DFT results

According to revTPSS, Pb3SnTi2O9 in Pm has a computed band gap of 2.26 eV.

According to r2SCAN+SOC, Hf$_{2}$V$_{3}$Rh in R$\bar{3}$m, rhombohedral (-1% biaxial strain parallel to (0001)) has a density of states within about 0.2 eV of the Fermi level of 0.617 states/eV per atom, an energy relative to the unstrained cell of 2.636 meV/atom and a mean in-plane stress, positive in tension of -2.509 GPa.

At the DFT-r2SCAN level, Sn2Ge3SSe4 in R3m (+2.4% biaxial strain in the (10-10) plane) shows a volume of 25.6 Å³/atom.

According to PET-OMAD-S (machine-learned potential), AgInSn in R3m, rhombohedral (remark: doubtful: it relaxed to a cell whose proportions differ from the given one's by over 8%) has an elastic constant C11 of 64.59 GPa, an elastic constant C12 of 51.79 GPa, an elastic constant C13 of 56.79 GPa, an elastic constant C33 of 73.24 GPa and an elastic constant C44 of -2.42 GPa.

At the SCAN level, ZrTiTa2N4 in Pmm2 shows a volume of 10.6 Å³/atom.

At the PET-OMat-S+D3(BJ) (machine-learned potential) level, ordered Mg$_{0.5}$Cd$_{0.5}$Se in R3m, rhombohedral shows a bulk modulus of 50 GPa.

At the SCAN+rVV10 level, C16H4Cl4N4 in P-1 (at 0.5 GPa) shows a computed smallest direct gap of 1.774 eV.

According to DFT-HSE06, Y$_{2}$ReRu$_{2}$ in Immm, orthorhombic has an elastic Debye temperature of 269.3 K.

According to DFT-HSE06, TiNi$_{6}$Pb in P4/mmm, tetragonal has a density of states within about 0.2 eV of the Fermi level of 0.181 states/eV per atom, a shear modulus (Hill average) of 85.09 GPa, a Young's modulus (Hill average) of 220.8 GPa, an elastic constant C11 of 273.6 GPa, an elastic constant C12 of 136.5 GPa and an elastic constant C13 of 138.8 GPa.

At the HSE06+D3 level, AsCl$_{3}$ in R$\bar{3}$, rhombohedral (at a pressure of 4 GPa) shows a lowest optical phonon at the zone centre (negative if imaginary) of 69.29 cm⁻¹.

At the rev-vdW-DF2 level, Nb (-0.8% biaxial strain parallel to (110)) shows a volume of 18.0 Å³/atom. Experimentally, unstrained Nb (Im-3m) has a volume of 18.07 Å³/atom (diffraction).

At the DFT-PBEsol level, Na$_{4}$Cd$_{4}$P$_{2}$BiSb in Pm, monoclinic (+2.25% [100]/[010] shear strain) shows an energy relative to the unstrained cell of 0.722 meV/atom and a shear stress of 0.421 GPa.